With SevenNet-l3i5 (machine-learned potential), we obtain for a F atom occupying an O lattice site (F_O) in anti-CdI2-type Ti2O (1 of 9 replaced) a substitution energy E_sub of 1.02 eV. Calculations on tetragonal MgY2Au in P4/mmm with PBEsol yield a lowest zone-center optical phonon frequency (negative if imaginary) of 75.65 cm⁻¹. With SevenNet-l3i5 (machine-learned potential), we obtain for an Al atom occupying a Ni lattice site (Al_Ni) in tetragonal PtPdNi2Si2 in P4mm (1 of 8 replaced) a substitution energy E_sub of 0.83 eV. With r²SCAN+SOC, we obtain for neutral antisite Cd on the Te sublattice (Cd_Te) (next to 2 Cd and 4 Mg) in monoclinic ordered Mg0.5Cd0.5Te in C2/m (periodic cell with 48 atoms) a DOS near E_F (about ±0.4 eV) of 0.104 states/eV per atom. Calculations on cubic ZrAuNi4 in F-43m with r2SCAN (remark: doubtful: the average over energy may be far from the value at the Fermi level itself, and can even change the other way) yield a DOS near E_F (about ±0.4 eV) of 0.678 states/eV per atom. With r2SCAN, we obtain for a Ge atom occupying a Pb lattice site (Ge_Pb) in tetragonal PbTiO3 in P4mm (1 of 8 replaced) an a of 3.820 Å, a cell length c of 4.553 Å, an average distance from the impurity site to the 8 nearest atoms of 2.570 Å and a relative change in mean atomic volume of 0.323 %. With PBEsol, we obtain for a neutral Ge-on-Mg antisite in MgY2GeO6 in R-3 (40-atom cell, from the pure elements) an E_form of 4.97 eV. Calculations on orthorhombic Mg6Ga5Al in Immm with r2SCAN yield a formation energy from the elements of -0.11 eV atom⁻¹. Measurements on bulk CeO2 (fluorite, Fm-3m) find a band gap of 3.2 eV (single crystal, UV-visible absorption). Calculations on a (111)-oriented surface of cubic CeO2 (15.6 Å slab) with r2SCAN yield a calculated E_gap of 2.15 eV. With PBEsol, we obtain for CoNiCu4 in Cm a formation energy from the elements of 0.10 eV atom⁻¹. Calculations on Sc4C2SbAs in Amm2 with PBEsol yield a DOS near E_F (about ±0.4 eV) of 0.294 states/eV per atom. Calculations on a neutral vacancy on the N sublattice (V_N) (site 1 of 3) in orthorhombic Sr2LaNbN4 in Pmn2_1 (periodic cell with 32 atoms) with mBEEF (remark: doubtful: differences from other cells or methods may come from unequal k-meshes, smearings or other settings) yield a maximum local spin moment of 0.083 μ_B. With HSE06, we obtain for an Ag atom occupying a Ni lattice site (Ag_Ni) (site 3 of 5) in tetragonal HfNi12Al3 in P4/mmm (8.33% Ag substitution) a DOS near E_F (about ±0.4 eV) of 0.214 states/eV per atom, a spin polarisation of the electronic states near the Fermi level of 5.80 %, a total spin moment per cell of 2.599 μ_B and a maximum local spin moment of 0.704 μ_B. With SevenNet-0 (machine-learned potential), we obtain for cubic TiTaMoCo in F-43m a formation energy from the elements of -0.30 eV atom⁻¹. Calculations on a (11-20)-oriented surface of rhombohedral Al2NP in R3m (8.7 Å slab) with r2SCAN yield an average nearest-neighbor distance ⟨d_NN⟩ of 1.976 Å, a slab thickness d between the centres of the outermost atoms of 7.946 Å and a shortest interatomic contact of 1.805 Å. With rVV10, we obtain for WMo4S10 in Cm a hole effective mass m_h* harmonically averaged over directions of 0.732 m0, a polycrystalline shear modulus in the Voigt-Reuss-Hill approximation of 36.48 GPa, a Young's modulus (Voigt–Reuss–Hill average) of 90.46 GPa and a polycrystalline Poisson's ratio ν (Hill average) of 0.240. With BLYP, we obtain for the (100) surface of SrMg2Ag4 in I4/mmm (3.6 Å film) (remark: doubtful) a DOS near E_F (about ±0.2 eV) of 0.513 states/eV per atom. Calculations on tetragonal ordered KLiSe0.5Te0.5 in P4mm with rev-vdW-DF2 yield a calculated maximum bandgap in the neighbourhood of the Fermi energy of 2.314 eV and a calculated energy of the lowest unoccupied state relative to the highest occupied state of 2.314 eV. Calculations on a (100)-oriented surface of tetragonal NiAl2 in I4/mmm (10.0 Å slab) with PBEsol yield a work function φ of 4.62 eV. With HSE06, we obtain for CePdIn4 in Cmcm a DOS near E_F (about ±0.4 eV) of 0.283 states/eV per atom and a maximum local spin moment of 0.997 μ_B. Calculations on triclinic Zn6SiGe2O12 in P1 with r²SCAN+D3(BJ) yield a hole effective mass m_h* harmonically averaged over directions of 3.263 m0, a Γ-point frequency of the computational cell's topmost phonon branch of 938.1 cm⁻¹ and an alloy formation enthalpy from the R-3 parent compounds Zn2SiO4 and Zn2GeO4 of 2.971 meV/atom. Calculations on a (001)-oriented surface of orthorhombic Nb6Mo5Ge in Immm (20.3 Å slab) with HSE06 yield a calculated E_gap of 0.00 eV. Calculations on a (110)-oriented surface of tetragonal CaLaYAg in P4mm (7.7 Å slab) with HSE06 yield a work function φ of 2.84 eV. With HISS, we obtain for a (001)-oriented surface of orthorhombic CoNi2 in Immm (11.0 Å slab) (remark: doubtful: the cells may be in different spin or electronic states, so their differences needn't come from the stated change) a net spin moment of 1.22 μB/atom. With HSE06, we obtain for Bi substituting for Sn in a sheet of HfZrSnS6 (1 in 4) a work function φ of 7.03 eV. Calculations on a neutral vacancy on the Mn sublattice (V_Mn) in cubic Mn2FeGa in Fm-3m (periodic cell with 32 atoms) with PBEsol+DMFT (remark: doubtful: the cell, or its vacuum, may be too small for this result) yield a largest long-lived d-shell local moment in the paramagnetic state of 2.716 μ_B and a largest instantaneous d-electron local moment of 3.152 μ_B. With MACE-MPA-0 (machine-learned potential), we obtain for hexagonal ZrCuGa in P-6m2 a formation energy from the elements of -0.45 eV atom⁻¹. With WC, we obtain for a (110)-oriented surface of orthorhombic Zr2ZnIn in Pmmm (5.0 Å slab) a work function φ of 4.16 eV. With vdW-DF2, we obtain for Se substituting for Mo in 3R-MoS2 in R3m (1 in 12) a calculated maximum bandgap in the neighbourhood of the Fermi energy of 0.376 eV and a calculated energy of the lowest unoccupied state relative to the highest occupied state of 0.376 eV. Calculations on a (11-20)-oriented surface of rhombohedral Ti2Ir3Sn2 in R3m (11.0 Å slab) with HSE06 yield a DOS near E_F (about ±0.2 eV) of 0.250 states/eV per atom. Calculations on the (110) surface of Sr3In4Ge2 in C2/m (12.9 Å film) with r2SCAN yield a DOS near E_F (about ±0.2 eV) of 0.226 states/eV per atom. With PBEsol, we obtain for a (10-10)-oriented surface of trigonal RuCoCu in P-3m1 (4.5 Å slab) a DOS near E_F (about ±0.2 eV) of 1.204 states/eV per atom, a spin polarisation of the electronic states near the Fermi level of -5.64 % and a maximum local spin moment of 1.590 μ_B.